BaPuO3 (barium plutonate) (Pm-3m, #221)
functional: r2SCAN+rVV10
largest local moment: 3.58 μB
spontaneous magnetization: 0.00 T
min(E_non-FM) − EFM: -39 meV per magnetic atom

Na2FeSO4F3 (P21/m, #11)
functional: r2SCAN+U
largest local moment: 4.03 μB
spontaneous magnetization: 0.00 T
min(E_non-FM) − EFM: -38 meV per magnetic atom

Hf6CoGa2 (P-62m)
functional: r2SCAN
remark: the magnetic order is undecided
largest local moment: 0.08 μB
absolute value of the spin polarization at EF: 13 %

Y7Al24CrO48 (yttrium aluminum chromium oxide) (C2, #5)
functional: HSEsol
remark: the magnetic order is undecided
largest local moment: 2.49 μB
spontaneous magnetization: 0.04 T

Mg7Ni16GaO32 (magnesium nickel gallium oxide) (I-42m, #121)
functional: r2SCAN+U
remark: the magnetic order is undecided
largest local moment: 1.11 μB
spontaneous magnetization: 0.35 T
absolute value of the spin polarization at EF: 100 %
min(E_non-FM) − EFM: 6 meV per magnetic atom

Sr18Co12O35 (strontium cobalt oxide) (P1, #1)
functional: r2SCAN
remark: the magnetic order is undecided
largest local moment: 2.65 μB
spontaneous magnetization: 0.00 T
min(E_non-FM) − EFM: -107 meV per magnetic atom

Mn3Pd5 (Cmmm)
functional: PBEsol
largest local moment: 3.72 μB
spontaneous magnetization: 0.41 T
absolute value of the spin polarization at EF: 17 %
min(E_non-FM) − EFM: -172 meV per magnetic atom
expt.: ordered moment = 3.4 μB (orthorhombic, powder, for Mn, other of two inequivalent Mn sites, neutron diffraction)

Gd2BiO2 (I4/mmm)
functional: r2SCAN
largest local moment: 6.85 μB
spontaneous magnetization: 0.00 T
absolute value of the spin polarization at EF: 0.00 %
min(E_non-FM) − EFM: -8 meV per magnetic atom

Ca2CrWO6 (P21/c)
functional: r2SCAN+U
remark: the magnetic order is undecided
largest local moment: 2.35 μB
spontaneous magnetization: 0.20 T
min(E_non-FM) − EFM: -22.1 meV per magnetic atom

Ca7MgIr16O48 (calcium magnesium iridium oxide) (P-1, #2)
functional: r2SCAN
largest local moment: 0.73 μB
spontaneous magnetization: 0.00 T

In2Cr3O8 (indium chromium oxide) (C2/m, #12)
functional: r2SCAN
remark: the magnetic order is undecided
largest local moment: 2.34 μB
spontaneous magnetization: 0.00 T
min(E_non-FM) − EFM: -11 meV per magnetic atom

Sc11Mg9Ni4 intermetallic (Cmmm, #65)
functional: r2SCAN
remark: the magnetic order is undecided
largest local moment: 0.34 μB
spontaneous magnetization: 0.04 T
absolute value of the spin polarization at EF: 0.00 %
min(E_non-FM) − EFM: -1 meV per magnetic atom

V2Mn4Al3 intermetallic (P-3m1, #164)
functional: r2SCAN
largest local moment: 3.28 μB
spontaneous magnetization: 0.00 T
absolute value of the spin polarization at EF: 0.00 %

rutile molybdenum dioxide (P42/mnm, #136)
functional: r2SCAN+U+rVV10
largest local moment: 1.23 μB
spontaneous magnetization: 0.68 T
absolute value of the spin polarization at EF: 100 %
min(E_non-FM) − EFM: 98 meV per magnetic atom

Eu2CdTl intermetallic (Fm-3m, #225)
functional: r2SCAN+rVV10
largest local moment: 6.93 μB
spontaneous magnetization: 0.00 T
absolute value of the spin polarization at EF: 0.00 %
min(E_non-FM) − EFM: -43 meV per magnetic atom

Y7Ru2Te2 (Imm2)
functional: r2SCAN
largest local moment: 0.31 μB
spontaneous magnetization: 0.07 T
absolute value of the spin polarization at EF: 17 %

Pr5AgSn3 (P63/mcm)
functional: r2SCAN+rVV10
remark: 4f moments left out
largest local moment: 0.34 μB
spontaneous magnetization: 0.08 T
absolute value of the spin polarization at EF: 65 %
min(E_non-FM) − EFM: 16 meV per magnetic atom

Ni13Pt2 intermetallic (P-1, #2)
functional: r2SCAN
largest local moment: 0.92 μB
spontaneous magnetization: 0.70 T
absolute value of the spin polarization at EF: 69 %
min(E_non-FM) − EFM: 126 meV per magnetic atom

AgNiPd2O6 (silver nickel palladium oxide) (C2/m, #12)
functional: r2SCAN
largest local moment: 0.85 μB
spontaneous magnetization: 0.00 T
min(E_non-FM) − EFM: -2 meV per magnetic atom

Gd8MnAl7O24 (gadolinium manganese aluminum oxide) (P-1, #2)
functional: r2SCAN
remark: the magnetic order is undecided
largest local moment: 6.87 μB
spontaneous magnetization: 0.66 T
min(E_non-FM) − EFM: -4 meV per magnetic atom

HgMnAl4Se8 (P-4)
functional: r2SCAN
largest local moment: 4.34 μB
spontaneous magnetization: 0.00 T
min(E_non-FM) − EFM: -3 meV per magnetic atom

Sr2NbMoO6 (strontium niobium molybdenum oxide) (C2/m, #12)
functional: r2SCAN+U
largest local moment: 1.63 μB
spontaneous magnetization: 0.00 T
min(E_non-FM) − EFM: -54 meV per magnetic atom

ordered Sr2MnSn0.25Ge1.75OS6 (Cm, #8)
functional: r2SCAN
largest local moment: 4.18 μB
spontaneous magnetization: 0.00 T
min(E_non-FM) − EFM: -12 meV per magnetic atom

CoNi15Si8O32 (C2/m, #12)
functional: r2SCAN+U
largest local moment: 2.61 μB
spontaneous magnetization: 0.02 T
min(E_non-FM) − EFM: -2 meV per magnetic atom

YRuO3 (yttrium ruthenium oxide) (Pnma, #62)
functional: HSE06
largest local moment: 0.62 μB
spontaneous magnetization: 0.00 T
min(E_non-FM) − EFM: -18 meV per magnetic atom
expt.: ordered moment = 0.33 μB (for Ru, 1.7 K, neutron powder diffraction)

MnO2 (Fd-3m)
functional: r2SCAN
largest local moment: 2.50 μB
spontaneous magnetization: 0.00 T
min(E_non-FM) − EFM: -8 meV per magnetic atom
expt.: MnO2 (P42/mnm): ordered moment = 2.34 μB (for Mn)

Heusler Co2NbAl (Fm-3m)
functional: r2SCAN
largest local moment: 1.20 μB
spontaneous magnetization: 0.45 T
absolute value of the spin polarization at EF: 100 %
min(E_non-FM) − EFM: 125 meV per magnetic atom
expt.: ordered moment = 0.67 μB (for Co), saturation moment per atom = 0.338 μB (L2_1)

Bi11CrF36 (bismuth chromium fluoride) (C2, #5)
functional: PBEsol
remark: the magnetic order is undecided
largest local moment: 2.24 μB
spontaneous magnetization: 0.06 T
min(E_non-FM) − EFM: 0.0 meV per magnetic atom

GdSeI (Pmmn, #59)
functional: r2SCAN
largest local moment: 6.99 μB
spontaneous magnetization: 0.00 T
min(E_non-FM) − EFM: -4 meV per magnetic atom

V4Ge2C (P-62m, #189)
functional: r2SCAN
largest local moment: 0.33 μB
spontaneous magnetization: 0.00 T
absolute value of the spin polarization at EF: 4 %

Mn21O40 (P1)
functional: r2SCAN+U
largest local moment: 3.98 μB
spontaneous magnetization: 1.02 T
min(E_non-FM) − EFM: -2 meV per magnetic atom

Sr23YZr4O32 (strontium yttrium zirconium oxide) (Cmmm, #65)
functional: r2SCAN0
largest local moment: 0.02 μB
spontaneous magnetization: 0.01 T